{"formula": "AsB2N", "sg": "P-6m2, No. 187", "xc": "DFT-LDA", "mean atomic volume [Å³ per atom]": 12.8}
{"formula": "CaMnBi2", "sg": "P4/nmm", "lab value": "ordered moment = 3.73 μB (for Mn, 10 K, neutron powder diffraction)", "xc": "PW91", "remark": "not the ground state", "DOS near E_F (about ±0.2 eV) [states/eV per atom]": 0.695, "spin polarization near the Fermi level [%]": -24.74, "largest local spin magnetic moment μ_spin [μ_B]": 4.060}